HgCdO2 (C2/m): calculated and measured properties

### Volume
| source | value | notes |
|---|---|---|
| optB86b-vdW | 16.16 Å³/atom | calculated |
| PBEsol | 16.45 Å³/atom | calculated |
| r²SCAN | 16.13 Å³/atom | calculated |
| MACE-MPA-0 (machine-learned potential) | 17.31 Å³/atom | calculated |
| r²SCAN+D4 | 15.4 Å³/atom | calculated |
| HSE06+D3 | 15.07 Å³/atom | calculated |
| r²SCAN+rVV10 | 15.03 Å³/atom | calculated |
| r²SCANh | 16.01 Å³/atom | calculated |
| experiment | 15.04 Å³/atom | diffraction |